Calculated properties

trigonal GaAl2N3 (space group P-3m1), under biaxial strain of -1.2% in the (0001) plane
functional: mBJ
calculated band gap: 3.55 eV
lab value: GaAl2N3 (alloy, P63mc): band gap = 4.87 eV (film, optical transmittance and reflectance)